Computed values

With DFT-PBEsol, we obtain for Cd3ZnS4 (space group P-43m, #215) (sheared by +3% between the [001] and [110] axes) (remark: without LO-TO splitting) a highest phonon wavenumber at q = 0 (without LO–TO splitting) of 298 cm⁻¹.

Calculations on BaMg2P2 (space group P-3m1) with PET-OMat-S (machine-learned potential) (remark: without LO-TO splitting) yield a highest phonon wavenumber at q = 0 (without LO–TO splitting) of 296 cm⁻¹.

With DFT-PBEsol, we obtain for cubic SrZrO3 (space group Pm-3m) (remark: without LO-TO splitting) a highest phonon wavenumber at q = 0 (without LO–TO splitting) of 567 cm⁻¹.

Calculations on Co2PtSi6 (space group P-3m1, #164) with MACE-MPA-0 (machine-learned potential) (remark: without LO-TO splitting) yield a highest phonon wavenumber at q = 0 (without LO–TO splitting) of 382 cm⁻¹.

Calculations on LaH2F (space group P6/mmm, #191) (-0.8% strain applied along the [11-20] axis) with SevenNet-0 (machine-learned potential) (remark: without LO-TO splitting) yield a highest phonon wavenumber at q = 0 (without LO–TO splitting) of 1201 cm⁻¹.

Calculations on hexagonal diamond elemental tin with DFT-PBEsol (remark: without LO-TO splitting) yield a highest phonon wavenumber at q = 0 (without LO–TO splitting) of 190 cm⁻¹. In experiments on Sn (β-Sn, I41/amd), the highest zone-centre phonon is 126.6 cm⁻¹ (Γ5 mode, zero-pressure value of fit to pressure data, Raman spectroscopy).

Calculations on AuIn (space group P4/mmm) (+3% uniaxial strain along [001]) with revPBE+D3(BJ) (remark: without LO-TO splitting) yield a highest phonon wavenumber at q = 0 (without LO–TO splitting) of 107 cm⁻¹.

Calculations on MoSSe (space group P63mc) (+1.6% biaxial strain in the (0001) plane) with GFN1-xTB (tight binding) (remark: doubtful: it relaxed to a cell whose proportions differ from the given one's by over 8%; without LO-TO splitting) yield a highest phonon wavenumber at q = 0 (without LO–TO splitting) of 358 cm⁻¹. In the lab, MoSSe (Janus 2H-type monolayer, P3m1) shows a highest zone-centre phonon of 444 cm⁻¹ (monolayer, 10 K, Raman).

Calculations on InB3P4 (space group P-43m, #215) with GFN1-xTB (tight binding) (remark: without LO-TO splitting) yield a highest phonon wavenumber at q = 0 (without LO–TO splitting) of 607 cm⁻¹.

Calculations on titanium(IV) oxide (anatase) with DFT-PBE (remark: without LO-TO splitting) yield a highest phonon wavenumber at q = 0 (without LO–TO splitting) of 603 cm⁻¹. In the lab, TiO2 (I41/amd) shows a highest zone-centre phonon of 639 cm⁻¹ (anatase, powder, Raman).

Calculations on Ga4TeSe2S (space group R3m, #160) with DFT (LDA) (remark: without LO-TO splitting) yield a highest phonon wavenumber at q = 0 (without LO–TO splitting) of 322 cm⁻¹.

With DFT-PBE, we obtain for In3P2As (space group P3m1, #156) (remark: without LO-TO splitting) a highest phonon wavenumber at q = 0 (without LO–TO splitting) of 310 cm⁻¹.

With DFT (LDA), we obtain for Sr2HfPbO6 (space group Fm-3m, #225) (remark: without LO-TO splitting) a highest phonon wavenumber at q = 0 (without LO–TO splitting) of 854 cm⁻¹.

With PET-OMAD-S (machine-learned potential), we obtain for rock-salt hafnium(IV) carbide (space group Fm-3m, #225) (+1% isotropic strain within the (001) plane) (remark: without LO-TO splitting) a highest phonon wavenumber at q = 0 (without LO–TO splitting) of 412 cm⁻¹.

Calculations on CsCl-type MgRh with SevenNet-l3i5 (machine-learned potential) (remark: without LO-TO splitting) yield a highest phonon wavenumber at q = 0 (without LO–TO splitting) of 230 cm⁻¹.

With DFT-PBE, we obtain for InBPAs (space group P-4m2, #115) (remark: without LO-TO splitting) a highest phonon wavenumber at q = 0 (without LO–TO splitting) of 593 cm⁻¹.

Calculations on VSiC2 (space group P3m1, #156) with SevenNet-0 (machine-learned potential) (remark: without LO-TO splitting) yield a highest phonon wavenumber at q = 0 (without LO–TO splitting) of 752 cm⁻¹.

With SevenNet-0 (machine-learned potential), we obtain for RuWMo2 (space group Fm-3m, #225) (remark: without LO-TO splitting) a highest phonon wavenumber at q = 0 (without LO–TO splitting) of 112 cm⁻¹.

With DFT (LDA), we obtain for MgZnHf2O6 (space group R3) (remark: without LO-TO splitting) a highest phonon wavenumber at q = 0 (without LO–TO splitting) of 680 cm⁻¹.

Calculations on InPb2BiO6 (space group Fm-3m, #225) with DFT-PBE (remark: without LO-TO splitting) yield a highest phonon wavenumber at q = 0 (without LO–TO splitting) of 687 cm⁻¹.

With DFT-PBE, we obtain for LiBaAs (space group P-6m2, #187) (+2.4% isotropic strain within the (0001) plane) (remark: without LO-TO splitting) a highest phonon wavenumber at q = 0 (without LO–TO splitting) of 308 cm⁻¹.

With DFT-PBEsol, we obtain for GaAlB2N4 (space group P3m1, #156) (remark: without LO-TO splitting) a highest phonon wavenumber at q = 0 (without LO–TO splitting) of 1183 cm⁻¹.

With DFT-PBE, we obtain for rock-salt tantalum(IV) carbide (space group Fm-3m, #225) (at a pressure of 5 GPa) (remark: without LO-TO splitting) a highest phonon wavenumber at q = 0 (without LO–TO splitting) of 556 cm⁻¹.

Calculations on Ta3NbO10 (space group Amm2) (at 4.5 GPa) with PET-MAD-S 1.6 (machine-learned potential) (remark: without LO-TO splitting) yield a highest phonon wavenumber at q = 0 (without LO–TO splitting) of 1034 cm⁻¹.